Ho5CuS4 (space group C2/m) by HSE06 hybrid DFT (remark: without scattering by electrons; metallic, and in good metals electrons carry most of the heat; the lattice part leaves out scattering by electrons, so may be too high) => lattice thermal conductivity along a at 300 K by the Boltzmann equation in HSE06 11.62 W/(m K), lattice thermal conductivity along b at 300 K by the Boltzmann equation in HSE06 13.47 W/(m K), lattice thermal conductivity along c at 300 K by the Boltzmann equation in HSE06 11.55 W/(m K), mean lattice thermal conductivity with one isotope of each element at 300 K by the Boltzmann equation in HSE06 12.09 W/(m K), lattice thermal conductivity in its best direction at 300 K by the Boltzmann equation in HSE06 13.47 W/(m K)
ZnH3CPO4 (space group R-3) by HSE06 hybrid DFT => lattice thermal conductivity along a at 300 K by the Boltzmann equation in HSE06 1.80 W/(m K), lattice thermal conductivity along b at 300 K by the Boltzmann equation in HSE06 1.80 W/(m K), lattice thermal conductivity along c at 300 K by the Boltzmann equation in HSE06 2.35 W/(m K), free path beyond which half of the heat is carried at 300 K by the Boltzmann equation in HSE06 24.9 nm, mean lattice thermal conductivity with one isotope of each element at 300 K by the Boltzmann equation in HSE06 1.98 W/(m K), share of the heat-carrying phonons' scattering that is by four-phonon collisions at 300 K by the Boltzmann equation in HSE06 20.1 %
Zn2GeSiAs4 (space group I-4) by HSE06 hybrid DFT => lattice thermal conductivity along a at 300 K by the Boltzmann equation in HSE06 19.16 W/(m K), lattice thermal conductivity along b at 300 K by the Boltzmann equation in HSE06 19.16 W/(m K), lattice thermal conductivity along c at 300 K by the Boltzmann equation in HSE06 19.33 W/(m K), free path beyond which half of the heat is carried at 300 K by the Boltzmann equation in HSE06 253.8 nm, mean lattice thermal conductivity with one isotope of each element at 300 K by the Boltzmann equation in HSE06 19.86 W/(m K), share of the heat-carrying phonons' scattering that is by four-phonon collisions at 300 K by the Boltzmann equation in HSE06 9.0 %
SnV2O6 (space group C2/m) by HSE06 hybrid DFT (remark: without scattering by spins, k-mesh untested) => lattice thermal conductivity along a at 300 K by the Boltzmann equation in HSE06 16.82 W/(m K), lattice thermal conductivity along b at 300 K by the Boltzmann equation in HSE06 11.88 W/(m K), lattice thermal conductivity along c at 300 K by the Boltzmann equation in HSE06 12.01 W/(m K), mean lattice thermal conductivity with one isotope of each element at 300 K by the Boltzmann equation in HSE06 13.70 W/(m K), lattice thermal conductivity in its best direction at 300 K by the Boltzmann equation in HSE06 16.82 W/(m K)
Ag2ZrTe3 (space group C2/m) by HSE06 hybrid DFT => lattice thermal conductivity along a at 300 K by the Boltzmann equation in HSE06 0.83 W/(m K), lattice thermal conductivity along b at 300 K by the Boltzmann equation in HSE06 1.14 W/(m K), lattice thermal conductivity along c at 300 K by the Boltzmann equation in HSE06 0.68 W/(m K), free path beyond which half of the heat is carried at 300 K by the Boltzmann equation in HSE06 38.7 nm, mean lattice thermal conductivity with one isotope of each element at 300 K by the Boltzmann equation in HSE06 0.89 W/(m K), share of the heat-carrying phonons' scattering that is by four-phonon collisions at 300 K by the Boltzmann equation in HSE06 16.8 %
ordered Mg0.125Zn0.875Se (space group F-43m) by HSE06 hybrid DFT => lattice thermal conductivity along a at 300 K by the Boltzmann equation in HSE06 12.56 W/(m K), lattice thermal conductivity along b at 300 K by the Boltzmann equation in HSE06 12.56 W/(m K), lattice thermal conductivity along c at 300 K by the Boltzmann equation in HSE06 12.56 W/(m K), free path beyond which half of the heat is carried at 300 K by the Boltzmann equation in HSE06 115.0 nm, mean lattice thermal conductivity with one isotope of each element at 300 K by the Boltzmann equation in HSE06 13.16 W/(m K), share of the heat-carrying phonons' scattering that is by four-phonon collisions at 300 K by the Boltzmann equation in HSE06 14.0 %
RaZnOSe (space group Cmcm) by HSE06 hybrid DFT => lattice thermal conductivity along a at 300 K by the Boltzmann equation in HSE06 1.85 W/(m K), lattice thermal conductivity along b at 300 K by the Boltzmann equation in HSE06 1.27 W/(m K), lattice thermal conductivity along c at 300 K by the Boltzmann equation in HSE06 2.61 W/(m K), free path beyond which half of the heat is carried at 300 K by the Boltzmann equation in HSE06 12.2 nm, mean lattice thermal conductivity with one isotope of each element at 300 K by the Boltzmann equation in HSE06 1.93 W/(m K), share of the heat-carrying phonons' scattering that is by four-phonon collisions at 300 K by the Boltzmann equation in HSE06 17.9 %
chalcopyrite CuGaS2 (space group I-42d) by HSE06 hybrid DFT => lattice thermal conductivity along a at 300 K by the Boltzmann equation in HSE06 8.99 W/(m K), lattice thermal conductivity along b at 300 K by the Boltzmann equation in HSE06 8.99 W/(m K), lattice thermal conductivity along c at 300 K by the Boltzmann equation in HSE06 10.18 W/(m K), free path beyond which half of the heat is carried at 300 K by the Boltzmann equation in HSE06 189.5 nm, mean lattice thermal conductivity with one isotope of each element at 300 K by the Boltzmann equation in HSE06 9.44 W/(m K), share of the heat-carrying phonons' scattering that is by four-phonon collisions at 300 K by the Boltzmann equation in HSE06 14.0 % [lab value: thermal conductivity = 9.3 W/(m K) (295 K)]
stannite CuZn2InS4 (space group I-42m) by HSE06 hybrid DFT => lattice thermal conductivity along a at 300 K by the Boltzmann equation in HSE06 13.41 W/(m K), lattice thermal conductivity along b at 300 K by the Boltzmann equation in HSE06 13.41 W/(m K), lattice thermal conductivity along c at 300 K by the Boltzmann equation in HSE06 13.53 W/(m K), free path beyond which half of the heat is carried at 300 K by the Boltzmann equation in HSE06 265.6 nm, mean lattice thermal conductivity with one isotope of each element at 300 K by the Boltzmann equation in HSE06 13.61 W/(m K), share of the heat-carrying phonons' scattering that is by four-phonon collisions in HSE06 at 300 K 16.7 %
Cu2BeSnTe4 (space group I-4) by HSE06 hybrid DFT => lattice thermal conductivity along a at 300 K by the Boltzmann equation in HSE06 8.33 W/(m K), lattice thermal conductivity along b at 300 K by the Boltzmann equation in HSE06 8.33 W/(m K), lattice thermal conductivity along c at 300 K by the Boltzmann equation in HSE06 7.63 W/(m K), free path beyond which half of the heat is carried at 300 K by the Boltzmann equation in HSE06 140.8 nm, mean lattice thermal conductivity with one isotope of each element at 300 K by the Boltzmann equation in HSE06 8.26 W/(m K), share of the heat-carrying phonons' scattering that is by four-phonon collisions at 300 K by the Boltzmann equation in HSE06 13.0 %
Mg2CdSe3 (space group Cc) by HSE06 hybrid DFT => lattice thermal conductivity along a at 300 K by the Boltzmann equation in HSE06 6.52 W/(m K), lattice thermal conductivity along b at 300 K by the Boltzmann equation in HSE06 5.68 W/(m K), lattice thermal conductivity along c at 300 K by the Boltzmann equation in HSE06 6.48 W/(m K), free path beyond which half of the heat is carried at 300 K by the Boltzmann equation in HSE06 138.5 nm, mean lattice thermal conductivity with one isotope of each element at 300 K by the Boltzmann equation in HSE06 6.33 W/(m K), share of the heat-carrying phonons' scattering that is by four-phonon collisions at 300 K by the Boltzmann equation in HSE06 14.0 %
MgCdGe2P4 (space group I-4) by HSE06 hybrid DFT => lattice thermal conductivity along a at 300 K by the Boltzmann equation in HSE06 14.91 W/(m K), lattice thermal conductivity along b at 300 K by the Boltzmann equation in HSE06 14.91 W/(m K), lattice thermal conductivity along c at 300 K by the Boltzmann equation in HSE06 14.13 W/(m K), free path beyond which half of the heat is carried at 300 K by the Boltzmann equation in HSE06 323.8 nm, mean lattice thermal conductivity with one isotope of each element at 300 K by the Boltzmann equation in HSE06 15.34 W/(m K), share of the heat-carrying phonons' scattering that is by four-phonon collisions at 300 K by the Boltzmann equation in HSE06 8.0 %
Y6Pt2C (space group P2_1/c) by HSE06 hybrid DFT (remark: without scattering by electrons; metallic, and in good metals electrons carry most of the heat; the lattice part leaves out scattering by electrons, so may be too high) => lattice thermal conductivity along a at 300 K by the Boltzmann equation in HSE06 1.20 W/(m K), lattice thermal conductivity along b at 300 K by the Boltzmann equation in HSE06 1.18 W/(m K), lattice thermal conductivity along c at 300 K by the Boltzmann equation in HSE06 1.01 W/(m K), mean lattice thermal conductivity with one isotope of each element at 300 K by the Boltzmann equation in HSE06 1.14 W/(m K), lattice thermal conductivity in its best direction at 300 K by the Boltzmann equation in HSE06 1.23 W/(m K)
Ge(TeO3)2 (space group P2_1/c) by HSE06 hybrid DFT => lattice thermal conductivity along a at 300 K by the Boltzmann equation in HSE06 10.66 W/(m K), lattice thermal conductivity along b at 300 K by the Boltzmann equation in HSE06 4.33 W/(m K), lattice thermal conductivity along c at 300 K by the Boltzmann equation in HSE06 7.03 W/(m K), free path beyond which half of the heat is carried at 300 K by the Boltzmann equation in HSE06 55.5 nm, mean lattice thermal conductivity with one isotope of each element at 300 K by the Boltzmann equation in HSE06 7.07 W/(m K), share of the heat-carrying phonons' scattering that is by four-phonon collisions at 300 K by the Boltzmann equation in HSE06 7.7 %
La3WO6(BO3) (space group P63) by HSE06 hybrid DFT => lattice thermal conductivity along a at 300 K by the Boltzmann equation in HSE06 1.69 W/(m K), lattice thermal conductivity along b at 300 K by the Boltzmann equation in HSE06 1.69 W/(m K), lattice thermal conductivity along c at 300 K by the Boltzmann equation in HSE06 1.98 W/(m K), free path beyond which half of the heat is carried at 300 K by the Boltzmann equation in HSE06 19.5 nm, mean lattice thermal conductivity with one isotope of each element at 300 K by the Boltzmann equation in HSE06 1.85 W/(m K), share of the heat-carrying phonons' scattering that is by four-phonon collisions at 300 K by the Boltzmann equation in HSE06 9.0 %
pirquitasite (Ag2ZnSnS4) (space group I-4) by HSE06 hybrid DFT => lattice thermal conductivity along a at 300 K by the Boltzmann equation in HSE06 1.46 W/(m K), lattice thermal conductivity along b at 300 K by the Boltzmann equation in HSE06 1.46 W/(m K), lattice thermal conductivity along c at 300 K by the Boltzmann equation in HSE06 1.37 W/(m K), free path beyond which half of the heat is carried at 300 K by the Boltzmann equation in HSE06 49.5 nm, mean lattice thermal conductivity with one isotope of each element at 300 K by the Boltzmann equation in HSE06 1.43 W/(m K), share of the heat-carrying phonons' scattering that is by four-phonon collisions at 300 K by the Boltzmann equation in HSE06 30.3 %
Mg2OS (space group Pmmn) by HSE06 hybrid DFT => lattice thermal conductivity along a at 300 K by the Boltzmann equation in HSE06 7.48 W/(m K), lattice thermal conductivity along b at 300 K by the Boltzmann equation in HSE06 11.15 W/(m K), lattice thermal conductivity along c at 300 K by the Boltzmann equation in HSE06 5.89 W/(m K), free path beyond which half of the heat is carried at 300 K by the Boltzmann equation in HSE06 10.1 nm, mean lattice thermal conductivity with one isotope of each element at 300 K by the Boltzmann equation in HSE06 8.39 W/(m K), share of the heat-carrying phonons' scattering that is by four-phonon collisions at 300 K by the Boltzmann equation in HSE06 13.7 %
Ba4ZrO6 (space group R-3c) by HSE06 hybrid DFT => lattice thermal conductivity along a at 300 K by the Boltzmann equation in HSE06 1.49 W/(m K), lattice thermal conductivity along b at 300 K by the Boltzmann equation in HSE06 1.49 W/(m K), lattice thermal conductivity along c at 300 K by the Boltzmann equation in HSE06 2.42 W/(m K), free path beyond which half of the heat is carried at 300 K by the Boltzmann equation in HSE06 6.8 nm, mean lattice thermal conductivity with one isotope of each element at 300 K by the Boltzmann equation in HSE06 1.80 W/(m K), share of the heat-carrying phonons' scattering that is by four-phonon collisions at 300 K by the Boltzmann equation in HSE06 11.8 %
ordered Cd0.5Zn0.5Se0.5S0.5 (space group I2_12_12_1) by HSE06 hybrid DFT => lattice thermal conductivity along a at 300 K by the Boltzmann equation in HSE06 8.44 W/(m K), lattice thermal conductivity along b at 300 K by the Boltzmann equation in HSE06 8.13 W/(m K), lattice thermal conductivity along c at 300 K by the Boltzmann equation in HSE06 7.37 W/(m K), free path beyond which half of the heat is carried at 300 K by the Boltzmann equation in HSE06 195.3 nm, mean lattice thermal conductivity with one isotope of each element at 300 K by the Boltzmann equation in HSE06 8.15 W/(m K), share of the heat-carrying phonons' scattering that is by four-phonon collisions at 300 K by the Boltzmann equation in HSE06 14.8 %
CdAsP (space group I2_12_12_1) by HSE06 hybrid DFT => lattice thermal conductivity along a at 300 K by the Boltzmann equation in HSE06 5.70 W/(m K), lattice thermal conductivity along b at 300 K by the Boltzmann equation in HSE06 3.37 W/(m K), lattice thermal conductivity along c at 300 K by the Boltzmann equation in HSE06 3.94 W/(m K), free path beyond which half of the heat is carried at 300 K by the Boltzmann equation in HSE06 75.7 nm, mean lattice thermal conductivity with one isotope of each element at 300 K by the Boltzmann equation in HSE06 4.38 W/(m K), share of the heat-carrying phonons' scattering that is by four-phonon collisions at 300 K by the Boltzmann equation in HSE06 7.3 %
cubic BaSnO3 (space group Pm-3m) by HSE06 hybrid DFT => lattice thermal conductivity along a at 300 K by the Boltzmann equation in HSE06 7.95 W/(m K), lattice thermal conductivity along b at 300 K by the Boltzmann equation in HSE06 7.95 W/(m K), lattice thermal conductivity along c at 300 K by the Boltzmann equation in HSE06 7.95 W/(m K), free path beyond which half of the heat is carried at 300 K by the Boltzmann equation in HSE06 12.6 nm, mean lattice thermal conductivity with one isotope of each element at 300 K by the Boltzmann equation in HSE06 8.03 W/(m K), share of the heat-carrying phonons' scattering that is by four-phonon collisions at 300 K by the Boltzmann equation in HSE06 13.9 % [lab value: thermal conductivity = 9.7 W/(m K) (ceramic, 298 K, 95% dense, laser flash), thermal conductivity = 13.2 W/(m K) (single crystal, 300 K, 3-omega)]
Sm2(CN2)3 (space group C2/m) by HSE06 hybrid DFT => lattice thermal conductivity along a at 300 K by the Boltzmann equation in HSE06 5.28 W/(m K), lattice thermal conductivity along b at 300 K by the Boltzmann equation in HSE06 6.48 W/(m K), lattice thermal conductivity along c at 300 K by the Boltzmann equation in HSE06 10.66 W/(m K), free path beyond which half of the heat is carried at 300 K by the Boltzmann equation in HSE06 37.5 nm, mean lattice thermal conductivity with one isotope of each element at 300 K by the Boltzmann equation in HSE06 7.66 W/(m K), share of the heat-carrying phonons' scattering that is by four-phonon collisions at 300 K by the Boltzmann equation in HSE06 11.2 %
Cs2NaCrF6 (space group R-3m) by HSE06 hybrid DFT (remark: without scattering by spins) => lattice thermal conductivity along a at 300 K by the Boltzmann equation in HSE06 0.95 W/(m K), lattice thermal conductivity along b at 300 K by the Boltzmann equation in HSE06 0.95 W/(m K), lattice thermal conductivity along c at 300 K by the Boltzmann equation in HSE06 0.84 W/(m K), mean lattice thermal conductivity with one isotope of each element at 300 K by the Boltzmann equation in HSE06 0.91 W/(m K), lattice thermal conductivity in its best direction at 300 K by the Boltzmann equation in HSE06 0.95 W/(m K)
calcite-type ScBO3 by HSE06 hybrid DFT => lattice thermal conductivity along a at 300 K by the Boltzmann equation in HSE06 18.77 W/(m K), lattice thermal conductivity along b at 300 K by the Boltzmann equation in HSE06 18.77 W/(m K), lattice thermal conductivity along c at 300 K by the Boltzmann equation in HSE06 17.74 W/(m K), free path beyond which half of the heat is carried at 300 K by the Boltzmann equation in HSE06 32.0 nm, mean lattice thermal conductivity with one isotope of each element at 300 K by the Boltzmann equation in HSE06 18.63 W/(m K), share of the heat-carrying phonons' scattering that is by four-phonon collisions at 300 K by the Boltzmann equation in HSE06 4.8 % [lab value: thermal conductivity = 23 W/(m K) (along c, 300 K, absolute steady-state longitudinal heat flow)]
ZnAlPS (space group R3m) by HSE06 hybrid DFT => lattice thermal conductivity along a at 300 K by the Boltzmann equation in HSE06 23.29 W/(m K), lattice thermal conductivity along b at 300 K by the Boltzmann equation in HSE06 23.29 W/(m K), lattice thermal conductivity along c at 300 K by the Boltzmann equation in HSE06 19.70 W/(m K), free path beyond which half of the heat is carried at 300 K by the Boltzmann equation in HSE06 167.7 nm, mean lattice thermal conductivity with one isotope of each element at 300 K by the Boltzmann equation in HSE06 22.93 W/(m K), share of the heat-carrying phonons' scattering that is by four-phonon collisions at 300 K by the Boltzmann equation in HSE06 8.3 %
CaTa2O6 (space group Pbcn) by HSE06 hybrid DFT => lattice thermal conductivity along a at 300 K by the Boltzmann equation in HSE06 3.40 W/(m K), lattice thermal conductivity along b at 300 K by the Boltzmann equation in HSE06 3.52 W/(m K), lattice thermal conductivity along c at 300 K by the Boltzmann equation in HSE06 6.42 W/(m K), free path beyond which half of the heat is carried at 300 K by the Boltzmann equation in HSE06 33.5 nm, mean lattice thermal conductivity with one isotope of each element at 300 K by the Boltzmann equation in HSE06 4.48 W/(m K), share of the heat-carrying phonons' scattering that is by four-phonon collisions at 300 K by the Boltzmann equation in HSE06 4.3 %
Cu2CdSiSe3S (space group Cm) by HSE06 hybrid DFT => lattice thermal conductivity along a at 300 K by the Boltzmann equation in HSE06 3.43 W/(m K), lattice thermal conductivity along b at 300 K by the Boltzmann equation in HSE06 3.38 W/(m K), lattice thermal conductivity along c at 300 K by the Boltzmann equation in HSE06 3.19 W/(m K), free path beyond which half of the heat is carried at 300 K by the Boltzmann equation in HSE06 143.4 nm, mean lattice thermal conductivity with one isotope of each element at 300 K by the Boltzmann equation in HSE06 3.29 W/(m K), share of the heat-carrying phonons' scattering that is by four-phonon collisions at 300 K by the Boltzmann equation in HSE06 14.3 %
PtSeO4 (space group P4_2/m) by HSE06 hybrid DFT => lattice thermal conductivity along a at 300 K by the Boltzmann equation in HSE06 14.83 W/(m K), lattice thermal conductivity along b at 300 K by the Boltzmann equation in HSE06 14.83 W/(m K), lattice thermal conductivity along c at 300 K by the Boltzmann equation in HSE06 16.71 W/(m K), free path beyond which half of the heat is carried at 300 K by the Boltzmann equation in HSE06 63.0 nm, mean lattice thermal conductivity with one isotope of each element at 300 K by the Boltzmann equation in HSE06 15.68 W/(m K), share of the heat-carrying phonons' scattering that is by four-phonon collisions at 300 K by the Boltzmann equation in HSE06 15.2 %
LaSiTe3 (space group P2_1/c) by HSE06 hybrid DFT => lattice thermal conductivity along a at 300 K by the Boltzmann equation in HSE06 0.81 W/(m K), lattice thermal conductivity along b at 300 K by the Boltzmann equation in HSE06 1.00 W/(m K), lattice thermal conductivity along c at 300 K by the Boltzmann equation in HSE06 0.85 W/(m K), free path beyond which half of the heat is carried at 300 K by the Boltzmann equation in HSE06 21.2 nm, mean lattice thermal conductivity with one isotope of each element at 300 K by the Boltzmann equation in HSE06 0.87 W/(m K), share of the heat-carrying phonons' scattering that is by four-phonon collisions at 300 K by the Boltzmann equation in HSE06 7.4 %
Zn3BeS4 (space group I-42m) by HSE06 hybrid DFT => lattice thermal conductivity along a at 300 K by the Boltzmann equation in HSE06 18.35 W/(m K), lattice thermal conductivity along b at 300 K by the Boltzmann equation in HSE06 18.35 W/(m K), lattice thermal conductivity along c at 300 K by the Boltzmann equation in HSE06 19.73 W/(m K), free path beyond which half of the heat is carried at 300 K by the Boltzmann equation in HSE06 239.3 nm, mean lattice thermal conductivity with one isotope of each element at 300 K by the Boltzmann equation in HSE06 20.02 W/(m K), share of the heat-carrying phonons' scattering that is by four-phonon collisions at 300 K by the Boltzmann equation in HSE06 9.2 %
ordered KTe0.5S1.5 (space group P2_1/c) by HSE06 hybrid DFT => lattice thermal conductivity along a at 300 K by the Boltzmann equation in HSE06 0.65 W/(m K), lattice thermal conductivity along b at 300 K by the Boltzmann equation in HSE06 0.36 W/(m K), lattice thermal conductivity along c at 300 K by the Boltzmann equation in HSE06 0.66 W/(m K), free path beyond which half of the heat is carried at 300 K by the Boltzmann equation in HSE06 11.5 nm, mean lattice thermal conductivity with one isotope of each element at 300 K by the Boltzmann equation in HSE06 0.55 W/(m K), share of the heat-carrying phonons' scattering that is by four-phonon collisions at 300 K by the Boltzmann equation in HSE06 16.7 %
post-perovskite CaPtO3 by HSE06 hybrid DFT => lattice thermal conductivity along a at 300 K by the Boltzmann equation in HSE06 47.26 W/(m K), lattice thermal conductivity along b at 300 K by the Boltzmann equation in HSE06 11.49 W/(m K), lattice thermal conductivity along c at 300 K by the Boltzmann equation in HSE06 22.57 W/(m K), free path beyond which half of the heat is carried at 300 K by the Boltzmann equation in HSE06 47.3 nm, mean lattice thermal conductivity with one isotope of each element at 300 K by the Boltzmann equation in HSE06 27.51 W/(m K), share of the heat-carrying phonons' scattering that is by four-phonon collisions at 300 K by the Boltzmann equation in HSE06 5.1 %